BaRhAs<sub>2</sub> in R-3m was studied in r²SCAN, where its cell parameter a equals 4.234 Å, its c-axis lattice parameter equals 17.59 Å, its volumetric mass density equals 7.114 g/cm³ and its average distance from each atom to its closest neighbor equals 2.739 Å.
ScCoFeGe<sub>2</sub> in I-4m2 was studied in r²SCAN, where its cell parameter a equals 3.886 Å, its c-axis lattice parameter equals 9.712 Å, its volumetric mass density equals 6.907 g/cm³, its average distance from each atom to its closest neighbor equals 2.426 Å, its shortest center-to-vertex distance in the Co coordination polyhedron equals 2.280 Å and its maximum first-shell Co–neighbour separation r<sub>max</sub> equals 2.280 Å.
ScAuGe in P6<sub>3</sub>mc (+1% strain applied along the [11-20] axis) was studied in GGA-PBEsol, where its cell parameter a equals 4.304 Å, its c-axis lattice parameter equals 6.775 Å, its volumetric mass density equals 9.539 g/cm³, its average distance from each atom to its closest neighbor equals 2.659 Å, its shortest center-to-vertex distance in the Ge coordination polyhedron equals 2.576 Å and its maximum first-shell Ge–neighbour separation r<sub>max</sub> equals 3.214 Å. Experiment gives unstrained ScAuGe (P63mc) a = 4.308 Å (Guinier powder X-ray diffraction).
Within r2SCAN+D3(BJ), SnPtS<sub>3</sub>Se in Cm (+1% strain applied along the [001] axis) is found to have a cell parameter a of 13.10 Å, a cell length b of 3.629 Å, a c-axis lattice parameter of 6.350 Å, a volumetric mass density of 6.092 g/cm³, an average distance from each atom to its closest neighbor of 2.452 Å and a shortest center-to-vertex distance in the Sn coordination polyhedron of 2.558 Å.
Sn2Ge2SSe3 in R3m was studied in r²SCAN, where its cell parameter a equals 4.016 Å, its c-axis lattice parameter equals 43.63 Å, its volumetric mass density equals 5.327 g/cm³ and its average distance from each atom to its closest neighbor equals 2.703 Å.
Within r²SCAN, Al<sub>3</sub>PSb<sub>2</sub> in I-4m2 (at a pressure of 6 GPa) is found to have a cell parameter a of 4.097 Å, a c-axis lattice parameter of 17.33 Å, a volumetric mass density of 4.057 g/cm³, an average distance from each atom to its closest neighbor of 2.478 Å, a shortest center-to-vertex distance in the P coordination polyhedron of 2.383 Å and a maximum first-shell P–neighbour separation r<sub>max</sub> of 2.383 Å.
Ti<sub>2</sub>Rh<sub>2</sub>Co<sub>3</sub>Ni in Fmmm (+1.2% strain applied along the [001] axis) was studied in r²SCAN, where its cell parameter a equals 7.184 Å, its cell length b equals 7.293 Å, its c-axis lattice parameter equals 7.451 Å, its volumetric mass density equals 9.137 g/cm³, its average distance from each atom to its closest neighbor equals 2.559 Å and its shortest center-to-vertex distance in the Co coordination polyhedron equals 2.559 Å.
Within r²SCAN, Ti<sub>2</sub>TaVC<sub>4</sub> in R-3m is found to have a cell parameter a of 3.061 Å, a c-axis lattice parameter of 29.81 Å, a volumetric mass density of 7.738 g/cm³ and an average distance from each atom to its closest neighbor of 2.151 Å.
PdSe2Br6 in P-1 (at 3 GPa) was studied in r2SCAN+D3(BJ), where its cell parameter a equals 3.995 Å, its cell length b equals 7.302 Å, its c-axis lattice parameter equals 8.606 Å, its volumetric mass density equals 5.216 g/cm³, its average distance from each atom to its closest neighbor equals 2.365 Å and its shortest center-to-vertex distance in the Pd coordination polyhedron equals 2.403 Å.
CaAgSeCl in R-3m was studied in HSE06+D3, where its cell parameter a equals 4.273 Å, its c-axis lattice parameter equals 37.57 Å, its volumetric mass density equals 4.401 g/cm³ and its average distance from each atom to its closest neighbor equals 2.749 Å.
Within r²SCAN, TaW<sub>3</sub> in Immm ((001) in-plane biaxial strain of +1%) is found to have a cell parameter a of 3.226 Å, a cell length b of 4.562 Å, a c-axis lattice parameter of 8.970 Å, a volumetric mass density of 18.43 g/cm³, an average distance from each atom to its closest neighbor of 2.750 Å and a shortest center-to-vertex distance in the Ta coordination polyhedron of 2.788 Å.
ordered Cu<sub>2</sub>Sn<sub>0.5</sub>Si<sub>0.5</sub>S<sub>3</sub> in Cm ((001) in-plane biaxial strain of -2.4%) was studied in HSE06, where its cell parameter a equals 6.378 Å, its cell length b equals 11.01 Å, its c-axis lattice parameter equals 6.321 Å, its volumetric mass density equals 4.439 g/cm³, its average distance from each atom to its closest neighbor equals 2.224 Å and its shortest center-to-vertex distance in the Sn coordination polyhedron equals 2.343 Å.
Within r2SCAN+D3(BJ), In<sub>2</sub>Bi<sub>2</sub>Se<sub>5</sub> in P-3m1 ((0001) in-plane biaxial strain of -1.5%) is found to have a cell parameter a of 4.101 Å, a c-axis lattice parameter of 16.57 Å, a volumetric mass density of 7.175 g/cm³, an average distance from each atom to its closest neighbor of 2.866 Å, a shortest center-to-vertex distance in the Bi coordination polyhedron of 2.836 Å and a maximum first-shell Bi–neighbour separation r<sub>max</sub> of 3.100 Å.
Within r²SCAN, BeCdSe<sub>2</sub> in Pmc2<sub>1</sub> is found to have a cell parameter a of 3.898 Å, a cell length b of 7.019 Å, a c-axis lattice parameter of 6.549 Å, a volumetric mass density of 5.179 g/cm³ and an average distance from each atom to its closest neighbor of 2.347 Å.
Ba2NH in R3m was studied in HSE06, where its cell parameter a equals 3.936 Å, its c-axis lattice parameter equals 21.07 Å, its volumetric mass density equals 5.104 g/cm³ and its average distance from each atom to its closest neighbor equals 2.791 Å.
CdI2-type NiO<sub>2</sub> was studied in HSE06+D3, where its cell parameter a equals 2.761 Å, its volumetric mass density equals 4.975 g/cm³ and its average distance from each atom to its closest neighbor equals 1.846 Å.